HSE06 run on Bi3SbO2S4 (space group Cm), under 4.5 GPa pressure finished: calculated band gap = 1.7 eV
r2SCAN run on Hg6S2SeTe3 (space group P3m1) finished: calculated band gap = 0.0 eV
PBEsol+DMFT run on NaRuS2 (space group P-3m1) finished: calculated band gap = 0.0 eV
GW (G₀W₀@r2SCAN) run on In3Al2PSb4 (space group C2), (001) in-plane biaxial strain of -3% finished: calculated band gap = 1.3 eV
TM run on CrRuFeAl (space group F-43m) finished: calculated band gap = 0.0 eV
SOGGA run on FeMnNi3 (space group Cmcm) finished: calculated band gap = 0.0 eV
HSE06+D3(BJ) run on Hf3PtSe8 (space group P-1), C2/m order finished: calculated band gap = 0.8 eV
HSE06 run on B3Sb2As (space group P3m1) finished: calculated band gap = 1.3 eV
PBEsol run on KCN5O2 (space group Cc), -1.5% biaxial strain in the (001) plane finished: calculated band gap = 2.7 eV
HSE06 run on Pd3Ag2 (space group P4/mmm) finished: calculated band gap = 0.0 eV
TASK run on ZnSnCl6 (space group R-3), (0001) in-plane biaxial strain of +3% finished: calculated band gap = 2.9 eV
PBEsol run on Mn2IrCo2CuAl2 (space group Fmm2) finished: calculated band gap = 0.0 eV
LAK run on Rb2Cd2SbBi (space group P4mm), at the lattice parameters of Rb2Cd2AsBi finished: calculated band gap = 0.0 eV
rev-vdW-DF2 run on NbW2S5Te (space group Cm), (010) in-plane biaxial strain of -1.5% finished: calculated band gap = 0.0 eV
PBEsol run on SrPbGe2O6 (space group Fm-3m), ε_[111] = +1.5%, uniaxial finished: calculated band gap = 0.0 eV
PBEsol run on Fe7Mo6 mu phase (remark: doubtful) finished: calculated band gap = 0.0 eV
rVV10 run on C4H8N10O8 (space group P-1), (010) in-plane biaxial strain of -1.6% finished: calculated band gap = 2.5 eV
HSE06 run on Ca2MgWO6 (space group P21/c) finished: calculated band gap = 4.8 eV
PBEsol run on RhNi2Cu2Al5 (space group P4mm) finished: calculated band gap = 0.0 eV
HSE06@PBE run on GeSi13 (space group Cm), -0.8% uniaxial strain along [010] finished: calculated band gap = 1.0 eV
PBEsol run on Mo6Co7 μ phase, ε_[0001] = +0.8%, uniaxial finished: calculated band gap = 0.0 eV
HSE06 run on CrPd8 (space group I4/mmm), FM state finished: calculated band gap = 0.0 eV
rev-vdW-DF2 run on Mo2V2STe7 (space group P3m1), ε_[0001] = +1%, uniaxial finished: calculated band gap = 0.0 eV
HSE06+D3 run on C9H6AuClN3PS3 (space group P-1), at 4 GPa finished: calculated band gap = 3.7 eV
rev-vdW-DF2 run on HfTa3C4 (space group C2/m) finished: calculated band gap = 0.0 eV
HSE06 run on HfZrTaS6, two-dimensional (2D) nanosheet, ε_biax = +2.4% in plane finished: calculated band gap = 0.0 eV
GW (G₀W₀@PBE) run on chalcostibite CuSbS2 finished: calculated band gap = 1.3 eV; vs measured: band gap 1.4 eV (powder, diffuse reflectance)
PBEsol run on Ti5WPt4 (space group P4/mmm) finished: calculated band gap = 0.0 eV
DD-RSH-CAM run on C10H11NTe (space group P-1), under 4 GPa pressure finished: calculated band gap = 4.3 eV
r2SCAN run on Ni5CuSb2 (space group R-3m), ordered, space group R-3m, 100% unlike pairs finished: calculated band gap = 0.0 eV
r2SCAN+rVV10 run on TaSnPtS6 (space group P3m1) finished: calculated band gap = 0.0 eV
HSE06 run on FeAgO4 (space group I-4), (100) plane strained biaxially by +1.6%, remaining dimensions unchanged (remark: doubtful) finished: calculated band gap = 0.6 eV